{"formula": "Sc3SnB", "sg": "Pm-3m", "case": "at a pressure of 6 GPa", "xc": "r²SCAN+rVV10", "volume per atom [A^3/atom]": 18.8, "experiment": "Sc3SnB (Pm-3m) at ambient pressure: volume 19.10 Å³/atom (diffraction)"}
{"formula": "Ta3Mo2C5", "sg": "Immm", "case": "+2% (100) biaxial strain, out-of-plane dimension fixed", "xc": "PBE", "electronic density of states near the Fermi level (within about 0.2 eV) [states/eV per atom]": 0.472, "energy relative to the unstrained structure [meV/atom]": 20.34, "average of the two in-plane principal stresses (tension taken as positive) [GPa]": 14.22}
{"formula": "MgZn3Se4", "sg": "Pmm2", "xc": "PBE", "speed of sound (shear waves, polycrystal) [km s⁻¹]": 2.276, "Debye temperature from elastic constants [K]": 261.0}
{"formula": "MgZnSiO4", "sg": "Imma", "case": "-2.4% uniaxial strain along [010]", "xc": "MACE-MPA-0 (machine-learned potential)", "volume per atom [A^3/atom]": 9.8}
{"formula": "NaLi2CuTiSe4", "sg": "P-42m", "case": "at 1 GPa", "xc": "CHGNet 0.3.0 (machine-learned potential)", "volume per atom [A^3/atom]": 24.1}
{"formula": "SnGe2Te3", "sg": "P4/mmm", "xc": "r2SCAN", "volume per atom [A^3/atom]": 28.7}
{"formula": "ScInN2", "sg": "C2/m", "xc": "r2SCAN", "electron effective mass [m0]": 0.48}
{"formula": "BiSeCl", "sg": "Pnma", "xc": "MACE-MPA-0+D3(BJ) (machine-learned potential)", "formation energy per atom [eV per atom]": -0.81}
{"formula": "FeNiB2", "sg": "Amm2", "case": "+1.5% [100] uniaxial strain, lateral dimensions fixed", "xc": "PBE", "electronic density of states near the Fermi level (within about 0.2 eV) [states/eV per atom]": 0.395, "average Fermi velocity [10⁵ m/s]": 3.407, "DOS spin polarization near EF [%]": 10.24, "largest atomic spin magnetic moment [Bohr magnetons]": 1.190, "energy relative to the unstrained structure [meV/atom]": 2.412, "stress along the uniaxial loading direction (positive for tension) [GPa]": 6.347}
{"formula": "CaCl2", "sg": "Fm-3m", "xc": "RPBE", "remark": "doubtful", "electron effective mass [m0]": 1.29}
{"formula": "RuNiGe4", "sg": "R-3m", "xc": "r2SCAN", "electronic density of states near the Fermi level (within about 0.2 eV) [states/eV per atom]": 0.436}
{"formula": "CoPd2Pt", "sg": "Cm", "xc": "PBE", "electronic density of states near the Fermi level (within about 0.2 eV) [states/eV per atom]": 1.138, "average Fermi velocity [10⁵ m/s]": 2.908, "DOS spin polarization near EF [%]": -55.05, "largest atomic spin magnetic moment [Bohr magnetons]": 2.081}
{"formula": "RbZn4As3", "sg": "P4/mmm", "case": "uniaxial strain ∥ [110]: +1.6%", "xc": "TPSS", "volume per atom [A^3/atom]": 22.1, "experiment": "unstrained RbZn4As3 (P4/mmm): volume 22.52 Å³/atom (200 K, diffraction)"}
{"formula": "Ga4Te2SeS", "case": "atomically thin sheet", "xc": "HSE06@PBE", "remark": "doubtful", "electron affinity [eV]": 3.54}
{"formula": "BiSc2Ga3N6", "sg": "P3m1", "xc": "PBEsol", "remark": "doubtful", "electron effective mass [m0]": 2.58}
{"formula": "C15 CaAl2", "sg": "Fd-3m", "xc": "RPBE", "electronic density of states near the Fermi level (within about 0.2 eV) [states/eV per atom]": 0.461}
{"formula": "rhombohedral In2O3", "xc": "PBE+D3", "calculated Eg [eV]": 0.88, "experiment": "band gap 3.0 eV (corundum type, approximate)"}
{"formula": "Ga3AlP2As2", "sg": "Amm2", "xc": "PET-OMat-S+D3(BJ) (machine-learned potential)", "volume per atom [A^3/atom]": 21.5}
{"formula": "Bi2Te3", "sg": "R-3m", "case": "+0.8% biaxial strain in the (0001) plane", "xc": "HSE06@PBE", "calculated direct gap Eg,dir [eV]": 0.480, "experiment": "unstrained Bi2Te3 (R-3m): smallest direct gap 0.18 eV"}
{"formula": "BaSrSnTiO6", "sg": "Pmmm", "xc": "PBEsol", "volume per atom [A^3/atom]": 12.9}
{"formula": "YGaN2", "sg": "P-4m2", "case": "-1.5% uniaxial strain along [001]", "xc": "PET-OMAD-S (machine-learned potential)", "volume per atom [A^3/atom]": 14.4}
{"formula": "Te", "sg": "Pm-3m", "case": "applied [100]–[001] shear of +1.12%", "xc": "LDA", "calculated Eg [eV]": 0.00, "experiment": "unstrained Te (trigonal): band gap 0.33 eV (thermal gap)"}
{"formula": "Al2Ga4P3As3", "sg": "P1", "case": "uniaxial strain ∥ [010]: -1%", "xc": "PBEsol", "remark": "doubtful: the result may have an error that comes from the set-up or the analysis", "harmonic mean of the directional hole effective masses [m0]": 0.199}
{"formula": "vacancy-ordered double perovskite Rb2SnCl6", "sg": "Fm-3m", "case": "+3% uniaxial strain along [110]", "xc": "AM05", "calculated direct gap Eg,dir [eV]": 2.291, "experiment": "unstrained Rb2SnCl6 (Fm-3m): optical gap 4.42 eV (powder, diffuse reflectance)"}
{"formula": "TaNb", "sg": "Cmmm", "case": "applied [010]–[001] shear of +2.25%", "xc": "r2SCAN", "calculated Eg [eV]": 0.00}
{"formula": "Li2InHg", "sg": "Fm-3m", "case": "at a pressure of 2 GPa", "xc": "LDA", "Poisson's ratio (Voigt–Reuss–Hill average)": 0.259, "polycrystalline longitudinal sound velocity [km s⁻¹]": 3.595, "speed of sound (shear waves, polycrystal) [km s⁻¹]": 2.049, "Debye temperature from elastic constants [K]": 270.3}
{"formula": "SnGeO4", "sg": "Pmn2_1", "case": "uniaxial strain ∥ [100]: +1%", "xc": "revPBE+D3", "harmonic mean of the directional hole effective masses [m0]": 1.550}
{"formula": "Ga3AlP3As", "sg": "Cm", "case": "uniaxial strain ∥ [010]: +3%", "xc": "r²SCAN+rVV10", "harmonic mean of the directional hole effective masses [m0]": 0.222}
{"formula": "GeSi5", "sg": "P2/m", "case": "at a pressure of 2 GPa", "xc": "PBEsol", "remark": "doubtful", "electron effective mass [m0]": 0.26}
{"formula": "BaInO2I", "sg": "Cmcm", "xc": "PBE+D4", "remark": "doubtful", "harmonic mean of the directional hole effective masses [m0]": 1.267}
{"formula": "Al4P2AsSb", "sg": "Pmm2", "xc": "GFN1-xTB (tight binding)", "compression modulus [GPa]": 70}
{"formula": "SnSSe", "case": "atomically thin sheet", "xc": "HSE06@PBE", "calculated Eg [eV]": 1.63}